Calculated properties

When ordered W$_{0.5}$Mo$_{0.5}$Pt in #123 is calculated with DFT-r2SCAN (remark: without LO-TO splitting), the maximum zone-center phonon frequency (no LO-TO splitting) is 220 cm⁻¹. We ran SevenNet-l3i5 (machine-learned potential) on BaSr2S3 in Immm (remark: without LO-TO splitting) and found that its maximum zone-center phonon frequency (no LO-TO splitting) is 286 cm⁻¹. We ran DFT-PBEsol on AgCuSb in F-43m (-4.5% biaxial strain in the (001) plane) (remark: without LO-TO splitting) and found that its maximum zone-center phonon frequency (no LO-TO splitting) is 204 cm⁻¹. When Rb$_4$Li$_2$BiSb in #38 (uniaxial [001] strain of +1.5%) is calculated with DFT-r2SCAN (remark: without LO-TO splitting), the maximum zone-center phonon frequency (no LO-TO splitting) is 421 cm⁻¹. We ran DFT-PBEsol on Mg4Zn2S3Se3 in P3m1 (on the lattice of Cd4Zn2S3Se3) (remark: without LO-TO splitting) and found that its maximum zone-center phonon frequency (no LO-TO splitting) is 356 cm⁻¹. When scheelite-type ScVO4 in I41/a is calculated with DFT-r2SCAN (remark: without LO-TO splitting), the maximum zone-center phonon frequency (no LO-TO splitting) is 839 cm⁻¹. Experiment gives it a highest zone-centre phonon of 826.1 cm⁻¹ (powder, Raman). We ran rVV10 on InSiTe$_2$S in #5 (under 1 GPa pressure) (remark: without LO-TO splitting) and found that its maximum zone-center phonon frequency (no LO-TO splitting) is 502 cm⁻¹. We ran DFT-r2SCAN on cristobalite-like boron phosphate (remark: without LO-TO splitting) and found that its maximum zone-center phonon frequency (no LO-TO splitting) is 1129 cm⁻¹. We ran PET-OMAD-S (machine-learned potential) on TiPtGe in #194 (remark: without LO-TO splitting) and found that its maximum zone-center phonon frequency (no LO-TO splitting) is 247 cm⁻¹. We ran MACE-MPA-0 (machine-learned potential) on InB$_5$P$_3$Sb$_3$ in #156 (remark: without LO-TO splitting) and found that its maximum zone-center phonon frequency (no LO-TO splitting) is 567 cm⁻¹. We ran DFT-r2SCAN on TiNbVBi in I4/mmm (-1% biaxial strain in the (100) plane) (remark: without LO-TO splitting) and found that its maximum zone-center phonon frequency (no LO-TO splitting) is 262 cm⁻¹. We ran DFT (LDA) on BiTeF in P3m1 (+0.8% uniaxial strain along [11-20]) (remark: doubtful: it relaxed to a cell whose proportions differ from the given one's by over 8%; without LO-TO splitting) and found that its maximum zone-center phonon frequency (no LO-TO splitting) is 192 cm⁻¹. When In$_5$GaAl$_2$O$_{12}$ in #1 (ε$_{biax}$ = +2% in the (100) plane) is calculated with DFT-r2SCAN (remark: without LO-TO splitting), the maximum zone-center phonon frequency (no LO-TO splitting) is 710 cm⁻¹. When LaRu in #221 is calculated with rev-vdW-DF2 (remark: without LO-TO splitting), the maximum zone-center phonon frequency (no LO-TO splitting) is 108 cm⁻¹. We ran r2SCAN+rVV10 on TiZrSe$_3$Te in #156 (remark: without LO-TO splitting) and found that its maximum zone-center phonon frequency (no LO-TO splitting) is 281 cm⁻¹. When HfSn2GeO8 in Cmm2 is calculated with PET-OMat-S (machine-learned potential) (remark: without LO-TO splitting), the maximum zone-center phonon frequency (no LO-TO splitting) is 747 cm⁻¹.